DFT results

With DFT (PBE), we obtain for hexagonal MoP in P63/mmc an atomic volume of 14.5 Å³ per atom. Experiment gives MoP (P-6m2) a volume of 14.35 Å³/atom (diffraction).

Calculations on orthorhombic W2O3S3 in Cmm2 with DFT (PBE) (remark: doubtful) yield a DOS near EF (about ±0.2 eV) of 0.044 states/eV per atom.

With DFT (r2SCAN), we obtain for tetragonal ordered Hf0.2Zr0.8N in I4/m (ε_[001] = -1.5%, uniaxial) a DOS near EF (about ±0.2 eV) of 0.299 states/eV per atom.

With PET-OMAD-S+D3(BJ) (machine-learned potential), we obtain for tetradymite-type Sb2SeTe2 in R-3m (+0.8% biaxial strain in the (0001) plane) an atomic volume of 28.1 Å³ per atom. As measured, unstrained Sb2SeTe2 (R-3m) has a volume of 30.32 Å³/atom (302 K, diffraction).

Calculations on orthorhombic TiHf2TaO8 in Pmmm with PET-OMat-S (machine-learned potential) yield a GH of 97.46 GPa, a modulus of elasticity (Hill average) of 254.4 GPa, a Poisson's ratio (Voigt–Reuss–Hill average) of 0.305, a vL (polycrystal) of 6.519 km/s, a vt (polycrystal) of 3.451 km/s and a Debye temperature (elastic) of 500.6 K.

With DFT (PBEsol), we obtain for orthorhombic In2NP in Pmc21 an atomic volume of 19.9 Å³ per atom.

With GFN1-xTB (tight binding), we obtain for NbMo2S3Se3 in P3m1 a DOS near EF (about ±0.2 eV) of 0.569 states/eV per atom.

Calculations on Y2Hf2O7 in C2/m with DFT (PBEsol) yield a bulk modulus of 110 GPa.

Calculations on orthorhombic LaHfNO2 in Imma with SCAN (remark: doubtful: it includes the strain energy of another functional's geometry) yield a total energy with respect to the Pmma structure of -61.96 meV atom⁻¹.

Calculations on trigonal InGaAlSb3 in P3m1 (ε_[1-100] = +1%, uniaxial) with DFT (PBE) yield an atomic volume of 32.8 Å³ per atom.

With PET-OMat-S (machine-learned potential), we obtain for orthorhombic Ge3S2Se in Immm an atomic volume of 21.0 Å³ per atom.

With DFT (r2SCAN), we obtain for orthorhombic SnSi3C2Ge2 in Cmm2 (at p = 2.5 GPa) an atomic volume of 15.9 Å³ per atom.

With rigid-ion Morse (force field), we obtain for h-MgO in P63/mmc (at 16 GPa) an atomic volume of 10.3 Å³ per atom. As measured, MgO (Fm-3m) at ambient pressure has a volume of 9.34 Å³/atom (296 K, diffraction).

Calculations on AlB2-type ScB2 in P6/mmm (-1% uniaxial strain along [1-100]) with DFT (PBEsol) yield a DOS near EF (about ±0.2 eV) of 0.307 states/eV per atom, an average vF of 6.085 10⁵ m/s, an E_strained − E_unstrained of 1.773 meV atom⁻¹ and an applied uniaxial stress (σ > 0 for tension) of -5.147 GPa.

Calculations on monoclinic La4PdZnO8 in C2/m with DFT (PBEsol) (remark: doubtful: the gap is so narrow that the bands may be crossed or inverted) yield a theoretical Eg of 0.13 eV.

With DFT (PBEsol), we obtain for rhombohedral Hg6ZnSeTe6 in R3m (ε_[0001] = -1%, uniaxial) an E_strained − E_unstrained of 0.601 meV atom⁻¹ and an applied uniaxial stress (σ > 0 for tension) of -0.569 GPa.

Calculations on TiPdSi2 in Pmn21 (-1.5% biaxial strain in the (001) plane) with DFT (PBE) yield a theoretical Eg of 0.00 eV.

Calculations on tetragonal CaZrIn3Sn3 in P4mm with SCAN yield an atomic volume of 24.2 Å³ per atom.

Calculations on tetragonal GeGa2Te4 in I-4m2 with DFT (LDA) yield a formation energy of -0.06 eV per atom.

With PBE+D3, we obtain for LiBaBi in P-62m (+2% uniaxial strain along [0001]) an E_strained − E_unstrained of 1.904 meV atom⁻¹ and an applied uniaxial stress (σ > 0 for tension) of 0.898 GPa.

With PET-OMat-S (machine-learned potential), we obtain for orthorhombic ordered KCl0.6Br0.4 in Immm a formation energy of -2.01 eV per atom.

Calculations on rhombohedral YLuSe2F2 in R-3m (-1.6% isotropic strain within the (0001) plane) with DFT (PBE) yield a mh* (harmonic average over directions) of 0.403 mₑ, an E_strained − E_unstrained of 5.201 meV atom⁻¹ and a mean in-plane stress σ∥ (positive = tensile) of -2.547 GPa.

With DFT (PBE), we obtain for Si2CO6 in C222 (remark: doubtful: it includes the strain energy of another functional's geometry) a formation energy of -2.06 eV per atom.

Calculations on AlTaO4 in Cmmm (+1% biaxial strain in the (100) plane) with DFT (PBE) yield a lowest optical-branch frequency at the BZ center (negative for an imaginary mode) of 56.18 cm⁻¹, a direction-averaged optical dielectric constant of 4.660 and a long-wavelength index of refraction (isotropic average) of 2.159.